DFT results

- akimotoite (MgSiO3) (space group R-3), biaxial ε∥ = +3%, (0001) plane: PW91 (remark: without LO-TO splitting) top zone-centre optical mode 733 cm^-1; vs experiment: unstrained MgSiO3 (R-3): highest zone-centre phonon = 802 cm⁻¹ (powder, 293 K, Raman spectroscopy)
- SnSi4Ge5 (space group I-4m2): GFN1-xTB (tight binding) (remark: without LO-TO splitting) top zone-centre optical mode 344 cm^-1
- orthorhombic B4P2AsSb (space group Pmm2), +1% [001] uniaxial strain: r²SCAN lattice constant a 3.362 Å, b-axis lattice constant 6.733 Å, cell parameter along the c axis 4.842 Å, ρ_calc 4.574 g cm⁻³, avg. NN distance rNN 2.034 Å, smallest first-neighbour distance of phosphorus 1.994 Å
- chalcopyrite MgSiN2: r²SCAN θD from elastic constants 877.3 K; vs experiment: MgSiN2 (Pna21): Debye temperature = 900 K (polycrystal, from elastic constants)
- tetragonal Ge3Si7 (space group I-4m2): r²SCAN atomic volume 20.9 Å³ per atom
- hcp Cu, under biaxial strain of +3% in the (11-20) plane, other dimensions fixed: MEAM (force field) minimum optical phonon frequency ω_min at the Γ point (imaginary modes negative) 93.47 cm^-1
- tetragonal NbPdGe (space group P4/nmm), lattice fixed to that of VPdGe: r²SCAN computed energy gap 0.00 eV
- rhombohedral SnSiSb2 (space group R3m): PBE+D3(BJ) (remark: doubtful: differences from other cells or methods may come from unequal k-meshes, smearings or other settings; without LO-TO splitting) top zone-centre optical mode 374 cm^-1
- hexagonal MnRhGe (space group P-62m): PBEsol net magnetic moment μ 1.29 μB per atom
- tetragonal Sr2MgWS6 (space group I4/m): PET-OMAD-S (machine-learned potential) (remark: without LO-TO splitting) top zone-centre optical mode 426 cm^-1
- WSeTe (space group P63mc), +1% uniaxial strain along [11-20]: PBE+D3(BJ) direction-averaged hole mass mh (harmonic mean) 0.923 m₀, total energy per atom referenced to zero strain 1.089 meV atom⁻¹, axial stress under uniaxial loading (tensile positive) 1.573 GPa
- cubic Ba2BiNbO6 (space group Fm-3m): PBE ρ_calc 6.862 g cm⁻³, avg. NN distance rNN 2.245 Å, lattice constant a 8.667 Å, Bi-site bond length averaged over the 6 nearest neighbours 2.336 Å
- cubic HgTe (space group F-43m): r²SCAN ρ_calc 7.660 g cm⁻³, avg. NN distance rNN 2.848 Å, lattice constant a 6.578 Å, Te-site bond length averaged over the 4 nearest neighbours 2.848 Å; vs experiment: density = 8.17 g/cm³, a = 6.46 Å
- FePdNi6 (space group P4/mmm), +4.5% biaxial strain in the (001) plane: PBEsol near-Fermi-level density of states (DOS, window half-width ≈ 0.2 eV) 1.218 states/eV per atom, spin polarization near the Fermi level -68.29 %, highest spin moment of any atom 2.804 Bohr magnetons, total energy per atom referenced to zero strain 29.15 meV atom⁻¹, mean in-plane stress σ∥ (positive = tensile) 8.344 GPa
- monoclinic AuAg3Sn4 (space group P2/m): PW91 atomic volume 24.2 Å³ per atom
- SnGeSe4, two-dimensional structure: PBE electron affinity χ 5.44 eV